* orthorhombic PdAu2SrGe (Imm2): DFT-r2SCAN atomic volume 21.1 A^3/atom
* triclinic magnesium pyrovanadate, +1.6% strain applied along the [100] axis: DFT-PBEsol atomic volume 12.1 A^3/atom [experimental value: unstrained Mg2V2O7 (P-1): volume 12.13 Å³/atom (diffraction)]
* orthorhombic Pt2Co (Immm): DFT-HSE06 (remark: doubtful: the run may have ended in a false, metastable or unconverged electronic or spin state) atomic volume 14.5 A^3/atom
* wurtzite cadmium(II) selenide, +0.8% (11-20) biaxial strain: DFT-r2SCAN atomic volume 29.1 A^3/atom [experimental value: unstrained CdSe (P63mc): volume 28.05 Å³/atom (diffraction)]
* triclinic InCu2BTe3Se (P1): DFT-r2SCAN atomic volume 24.5 A^3/atom
* orthorhombic HgPt3O6 (Cmmm): DFT-PBEsol atomic volume 11.8 A^3/atom
* tetragonal SnCdPb2Te4 (P4mm): r²SCAN+SOC atomic volume 32.6 A^3/atom
* Nb4B2SnO (P-6m2): DFT-r2SCAN atomic volume 14.2 A^3/atom
* monoclinic Cu3Ag2Ni (P2/m): EAM (force field) atomic volume 13.8 A^3/atom
* tetragonal W3Nb2Al (P4/mmm): PET-MAD-S 1.6 (machine-learned potential) atomic volume 16.4 A^3/atom
* tetragonal Au2LaB2C (I4/mmm): r²SCAN+rVV10 atomic volume 14.4 A^3/atom
* tetragonal Co3Fe2Mn (P4/mmm), +2.4% (110) biaxial strain: DFT-r2SCAN atomic volume 11.9 A^3/atom